First-principles data

Within r2SCAN+rVV10, trigonal SnB2O3F2 (P31m) is found to have a theoretical electronic band gap of 4.99 eV. Experiment gives SnB2O3F2 (P31m) a band gap of 5.1 eV (powder, UV-vis reflectance).